Crystal  Symmetry  Case  Method  Remark  Result  observed
Bi$_{2}$Sb$_{4}$Se$_{3}$Te$_{6}$  Cm  two-dimensional crystal, thickness 1 layer  r2SCAN+D3(BJ)  doubtful  ionization potential (IP) 5.25 eV  -
GeAs2Te4  R-3m  sheet, 2 layers  TASK  -  conduction band minimum below the vacuum level 3.97 eV  -
BaAu2Ga2  I4/mmm  (100) surface, 4.5 Å film  GGA-PBEsol  -  surface formation energy 0.85 J/m2  -
AsLi$_{2}$S$_{4}$Tl  I$\bar{4}$2m  -  GGA-PBEsol  -  c$_{44}$ 11.78 GPa; ν$_{VRH}$ 0.301; longitudinal sound velocity v$_{l}$ (polycrystalline) 3.523 km s⁻¹; transverse sound velocity v$_{t}$ of the polycrystalline aggregate 1.880 km s⁻¹; Debye temperature from elastic wave velocities 224.4 K  -
Sc3Sn2Si3  P-62m  -  GGA-PBEsol  -  average DOS within approximately ±0.4 eV of the Fermi level 0.406 states/eV per atom  -
AlC$_{2}$Hf$_{4}$Se  P$\bar{6}$m2  neutral Se-on-C antisite defect ($\mathrm{Se_{C}}$), 32-atom simulation cell, with respect to the elemental phases  SCAN  doubtful: it includes the strain energy of another functional's geometry  defect formation enthalpy ΔH$_{f}$ 2.15 eV  -
Br$_{2}$Cl$_{4}$Cs$_{2}$Sn  I4/mmm  I dopant on a Cl site ($\mathrm{I_{Cl}}$), substitution level 1/16  HSE  -  substitution energy E$_{sub}$ 0.89 eV  -
GeMnSc  I4/mmm  (001) slab, 20.1 Å thick film  GGA-PBEsol  -  average nearest-neighbor distance 2.567 Å; geometric slab thickness excluding atomic radii 17.50 Å; separation of the closest pair of atoms 2.486 Å  -
β-InSe  P63/mmc  Hg substituting for In, 1 in 16  LDA  doubtful  total magnetic moment per cell 0.001 μ_B; largest atomic spin magnetic moment 0.000 μ_B  -
AlCoPt$_{2}$  P4/mmm  neutral Al-on-Pt antisite defect ($\mathrm{Al_{Pt}}$), calculated in a cell of 32 atoms  PBEsol+DMFT  -  largest lasting magnetic moment of any d shell in the paramagnetic regime 1.166 μ_B; largest instantaneous d-electron local moment 1.696 μ_B  -
Br$_{4}$CoCr$_{3}$Te$_{4}$  P1  -  optB88-vdW  doubtful: it includes the strain energy of another functional's geometry  CoTeBr–CrTeBr mixing energy (C2/m endmembers as reference) 18.42 meV atom⁻¹  -
trigonal H$_{6}$K$_{2}$Si  -  (11$\bar{2}$0) slab, 10.6 Å thick film  HSE  -  surface formation energy 0.38 J/m2  -
AgCd$_{4}$Pd$_{4}$  Imm2  -  MACE-MPA-0 (machine-learned potential)  -  G$_{VRH}$ 30.08 GPa; polycrystalline Young's modulus (Hill) 81.36 GPa; highest phonon frequency at q = 0 for the cell used in the calculation 148.7 cm-1; Pd$_{4}$Ag$_{5}$–Pd$_{4}$Cd$_{5}$ mixing energy (I4/mmm endmembers as reference) -24.17 meV atom⁻¹; ν$_{VRH}$ 0.352; longitudinal sound velocity v$_{l}$ (polycrystalline) 3.594 km s⁻¹  -
BInP$_{2}$  R3m  (11$\bar{2}$0) slab, 3.6 Å thick film  HISS  -  calculated electronic band gap 1.81 eV  -
bixbyite In2O3  Ia-3  -  GGA-PBEsol  -  lattice parameter a 10.16 Å  a = 10.118 Å (bulk)
BaGa$_{2}$Mg$_{3}$  P$\bar{1}$  neutral vacant Mg site ($\mathrm{Va_{Mg}}$) (next to 3 Ga and 6 Mg), 36-atom simulation cell, with respect to the elemental phases  HSE  doubtful: it includes the strain energy of another functional's geometry  defect formation enthalpy ΔH$_{f}$ 1.28 eV  -
Y3Si  Pnma  neutral Y vacancy (3-fold site), 32-atom cell, Y-rich  LDA  doubtful: it includes the strain energy of another functional's geometry  defect formation enthalpy ΔH$_{f}$ 2.52 eV  -
GaN$_{4}$Sc$_{3}$  C2/m  neutral vacant Ga site ($\mathrm{Va_{Ga}}$), 32-atom simulation cell, with respect to the elemental phases  SCAN+rVV10  doubtful: it includes the strain energy of another functional's geometry  defect formation enthalpy ΔH$_{f}$ 5.88 eV  -
LaNi$_{4}$Sc  F$\bar{4}$3m  Zr dopant on a Sc site ($\mathrm{Zr_{Sc}}$), substitution level 1/4  HSEsol  -  average DOS within approximately ±0.4 eV of the Fermi level 0.419 states/eV per atom  -
InLaMg$_{2}$Si  I4mm  (100) slab, 6.6 Å thick film  GGA-PBEsol  -  surface formation energy 1.11 J/m2  -
MgO$_{5}$Zn$_{4}$  Immm  (010) slab, 6.4 Å thick film  r²SCAN  -  surface formation energy 0.90 J/m2  -
C$_{3}$NTi$_{4}$  Pm$\bar{3}$m  -  r²SCAN  -  average DOS within approximately ±0.4 eV of the Fermi level 0.231 states/eV per atom  -
Bi$_{2}$OS$_{2}$  P4/nmm  -  LDA (VWN)  -  calculated largest spacing between adjacent energy levels near the Fermi level 0.889 eV; calculated energy of the lowest unoccupied state relative to the highest occupied state 0.889 eV  optical gap = 0.99 eV (from a Tauc plot that assumes a direct transition, at an unstated temperature, by diffuse reflectance, on a powder)
Hg$_{2}$Se$_{5}$Zn$_{3}$  Imm2  (100) slab, 8.2 Å thick film  Stillinger-Weber (force field)  -  surface formation energy 0.75 J/m2  -